Calculated properties

| Formula | Symmetry | Case | experiment | Functional | Result |
|---|---|---|---|---|---|
| Al₁₀Ge₂O₁₉ | P1, No. 1 | - | - | DD-r2SCANH with spin-orbit coupling | DD-r²SCANH direct–fundamental gap difference Eg,dir − Eg 0.00 eV |
| BaZnSbF | P4/nmm, No. 129 | - | - | r2SCAN+rVV10 | D_calc 6.01 g/cc; decomposition energy ΔEd (compound minus competing phases) -27 meV atom⁻¹; cohesive energy per atom 3.91 eV/atom |
| Li₈AgTa₇O₂₄ | P1, No. 1 | - | - | r2SCAN | D_calc 7.18 g/cc; decomposition energy ΔEd (compound minus competing phases) 163 meV atom⁻¹; cohesive energy per atom 5.99 eV/atom |
| orthorhombic MnCoSi(101) | Pnma, No. 62 | - | - | r2SCAN | fluorine adsorption energy calculated with the r²SCAN functional -1.568 eV |
| orthorhombic ZnSb | Pbca | - | - | the study of doping limits (r2SCAN, against HSE06's band edges) | p-type dopability limit above the valence band edge -0.58 eV; depth of the n-type pinning level below the bottom of the conduction band 0.11 eV |
| Ni3Ge4 | C2/m | - | - | r2SCAN | bulk modulus B 140 GPa |
| orthorhombic NdMnO₃ | - | - | volume 11.90 Å³/atom (diffraction) | r2SCAN | volume per atom 11.8 Å³ per atom |
| CuHg2BS4 | I-4 | (110) surface | - | r2SCAN | surface energy γ 0.55 J/m^2 |
| ZrTaNi₆ | P6̄m2, No. 187 | - | - | r2SCAN | D_calc 10.48 g/cc; decomposition energy ΔEd (compound minus competing phases) 11 meV atom⁻¹; cohesive energy per atom 5.58 eV/atom; density of states at the Fermi level 0.41 per eV per atom |
| K₃AgSn₃Se₈ | P4/nbm, No. 125 | - | - | r2SCAN+rVV10 | volume per atom 29.2 Å³ per atom |
| BaAg₃Te₃(303̄1) | P6₃/m, No. 176 | - | - | r2SCAN | surface energy γ 0.33 J/m^2 |
| Sc₅In₂Bi₂ | Cmce, No. 64 | - | - | r2SCAN | mean formation energy of a set of vacancies 1.78 eV |